Calculated properties

orthorhombic AlPO4 (space group Pnma, No. 62) by LDA -> formation enthalpy -2.87 eV atom⁻¹ [lab value: AlPO4 (phase not stated): formation enthalpy = -1733.8 kJ/mol (single crystal, 298 K)]
rhombohedral SrCdF4 (space group R-3m, No. 166) by PBEsol -> formation enthalpy -3.05 eV atom⁻¹
Ti3Ta3Al2C4 (space group P3m1) by PBEsol -> formation enthalpy -0.80 eV atom⁻¹
rhombohedral NiO (space group R-3m, No. 166) by PBEsol -> formation enthalpy -0.69 eV atom⁻¹ [lab value: formation enthalpy = -239.7 kJ/mol, or -1.242 eV/atom (powder, 298 K, experimental value from Kubaschewski's thermochemical tables)]
orthorhombic TaNb2P3 (space group Immm, No. 71) by PBE -> formation enthalpy -0.58 eV atom⁻¹
trigonal ordered Sc0.5Ga0.5N (space group P3m1, No. 156) by PBEsol -> formation enthalpy -1.12 eV atom⁻¹
rhombohedral ordered In0.5Ga0.5Se (space group R3m, No. 160) by PET-OMat-S+D3(BJ) (machine-learned potential) -> formation enthalpy -0.50 eV atom⁻¹
monoclinic MnCoB2P2 (space group Pm, No. 6) by PBEsol -> formation enthalpy -0.16 eV atom⁻¹
trigonal ordered TaGe0.5Sn0.5 (space group P3m1, No. 156) by PBE -> formation enthalpy 0.62 eV atom⁻¹
trigonal HgMnSeTe (space group P3m1, No. 156) by PBEsol -> formation enthalpy -0.09 eV atom⁻¹
BiSbI6, 2D slab by WC -> formation enthalpy -0.70 eV atom⁻¹
monoclinic Ta4NbV3C4 (space group Pm, No. 6) by PBEsol -> formation enthalpy -0.56 eV atom⁻¹